First-principles data

DFT (r2SCAN) run on tungsten mononitride [P63mc] finished: mean atomic volume = 11.8 A^3/atom; vs expt.: WN (P-6m2): volume = 10.23 Å³/atom (diffraction)
DFT (PBEsol) run on potassium iodide [Fm-3m] finished: mean atomic volume = 43.0 A^3/atom; vs expt.: volume = 43.78 Å³/atom (diffraction)
MACE-MPA-0 (machine-learned potential) run on HfMoSe2Te2 [P2/m] finished: mean atomic volume = 25.9 A^3/atom
SevenNet-l3i5 (machine-learned potential) run on BaMoS3 [P63/mmc] finished: mean atomic volume = 22.9 A^3/atom
Stillinger-Weber (force field) run on CdHgZn2S4 [P3m1], -2% biaxial strain parallel to (0001) finished: mean atomic volume = 21.7 A^3/atom
PET-OMat-S (machine-learned potential) run on Ru5Cu2Al7 [P4/mmm], +2.4% biaxial strain parallel to (001) finished: mean atomic volume = 13.9 A^3/atom
PBE+D3(BJ) run on BiSb3Se3Te3 [R3m] finished: mean atomic volume = 29.3 A^3/atom
GFN1-xTB (tight binding) run on Ga3PAs2 [P3m1], P3m1 atomic arrangement with 17% mixed pairs finished: mean atomic volume = 23.5 A^3/atom
DFT (PBEsol) run on RbCuAlN2 [P-4m2], +1% biaxial strain parallel to (001) finished: mean atomic volume = 16.8 A^3/atom
MACE-MPA-0 (machine-learned potential) run on Sn2Si3C5 [Cm], [010] axis strained uniaxially by -2.4% finished: mean atomic volume = 12.4 A^3/atom
DFT (PBE) run on yttrium [Fm-3m], under 6 GPa pressure finished: mean atomic volume = 28.6 A^3/atom; vs expt.: Y (P63/mmc) at ambient pressure: volume = 33.01 Å³/atom (diffraction)
MACE-MPA-0 (machine-learned potential) run on rhombohedral tetraaluminium tricarbide, [1-100] axis strained uniaxially by +1.2% finished: mean atomic volume = 11.7 A^3/atom; vs expt.: unstrained Al4C3 (R-3m): volume = 11.42 Å³/atom (diffraction)